DFT results

[SCAN+rVV10] Li2NbO3 in C2/m, substitutional In impurity at the Nb site, 1 in 6: theoretical widest gap near the Fermi level = 2.216 eV, theoretical gap between filled and empty levels = 0.881 eV
[GLLB-SC] AlP3Si in Pnma, substitutional As impurity at the P site (2-fold site), 1 in 24: theoretical widest gap near the Fermi level = 0.808 eV, theoretical gap between filled and empty levels = 0.808 eV
[r2SCANh] AuRbS2Zn in C2/m, substitutional Br impurity at the S site, 1 in 12: theoretical widest gap near the Fermi level = 1.024 eV, theoretical gap between filled and empty levels = 0.964 eV, net spin moment of the cell = 1 μB, largest spin moment on one atom = 0.195 μB
[HSE] Ga3In2N6Sc in Cm: theoretical widest gap near the Fermi level = 2.189 eV, theoretical gap between filled and empty levels = 2.189 eV
[r²SCAN] Sc4Al3N7 in Cm, neutral N vacancy (site 3 of 7), 42-atom cell: theoretical widest gap near the Fermi level = 0.634 eV, theoretical gap between filled and empty levels = 0.000 eV
[PBEsol+D3] C3NH5Br, substitutional I impurity at the Br site in a sheet, 25% I: theoretical widest gap near the Fermi level = 3.432 eV, theoretical gap between filled and empty levels = 3.432 eV
[HSE] HfO3Sr in Pnma, substitutional Mg impurity at the Hf site, 1 in 8: theoretical widest gap near the Fermi level = 4.386 eV, theoretical gap between filled and empty levels = 1.059 eV, net spin moment of the cell = 2 μB, largest spin moment on one atom = 0.714 μB; vs experiment: HfO3Sr (Pnma): band gap 6.1 eV (film, spectroscopic ellipsometry)
[DD-PBE0] Zn3SSe2 in P3m1, neutral S vacancy (site 1 of 2), 36-atom cell: theoretical widest gap near the Fermi level = 2.317 eV, theoretical gap between filled and empty levels = 2.317 eV